DFT results

CdBr2, sheet, on the lattice of CdCl2 by HSE06@PBE => calculated energy band gap 4.42 eV
SnCu3CdSiO8 (R3m) by HSE => calculated energy band gap 2.90 eV
TlInAsBr (Fmmm) by rVV10 => calculated energy band gap 0.00 eV
ordered W0.5Mo0.5Se2 (P-6m2) by HSE => calculated energy band gap 1.22 eV; vs experiment: W0.5Mo0.5Se2 (monolayer, P63/mmc): optical gap 1.57 eV (monolayer, 300 K, photoluminescence)
RuBi2ScO6 (R3) by GGA-PBEsol => calculated energy band gap 0.00 eV
Fe2LaSrO6 (P4/mmm), +2% uniaxial strain along [001], other dimensions held by GGA-PBEsol => calculated energy band gap 0.00 eV
ordered Sn0.5Si0.5O2 (F222), -2% biaxial strain in the (001) plane by HSE06@PBE => calculated energy band gap 4.16 eV
LaCeBr6 (P-6), -1.5% uniaxial strain along [0001] by GGA-PBE (remark: doubtful: the gap is so narrow that the bands may be crossed or inverted) => calculated energy band gap 0.10 eV
NbLiO3 (C2/m) by HSE06@PBE => calculated energy band gap 5.52 eV; vs experiment: NbLiO3 (trigonal, R3c): band gap 4.0 eV
Hf3SnSSe7, sheet by BLYP => calculated energy band gap 0.23 eV
HfSe2 (P2_1/c), +1% biaxial strain in the (100) plane by r²SCAN => calculated energy band gap 0.83 eV; vs experiment: HfSe2 (P-3m1): band gap 1.13 eV (n-type)
GaAl3O6 (Cm) by LDA => calculated energy band gap 3.32 eV; vs experiment: GaAl3O6 (alloy, R-3c): band gap 7.88 eV (film, XPS energy-loss onset)
PrOCl (P4/nmm), +1.5% biaxial strain in the (001) plane by GGA-PBE => calculated energy band gap 0.00 eV
ordered Hf0.5Ti0.5O2 (P2_1/c) by GGA-PBEsol => calculated energy band gap 2.15 eV; vs experiment: Hf0.5Ti0.5O2 (orthorhombic, Pbcn): optical gap 3.42 eV (film, as deposited, indirect allowed transition, XPS Hf:Ti 0.48:0.52, optical absorption)
ordered SnSe1.5Te0.5 (P-3m1), on the lattice of Pt2Se3Te by r²SCAN => calculated energy band gap 0.00 eV
alpha-GaLiO2 (R-3m) by HSE06@PBE => calculated energy band gap 6.18 eV; vs experiment: GaLiO2 (Pna21): band gap 5.6 eV (powder, optical band gap)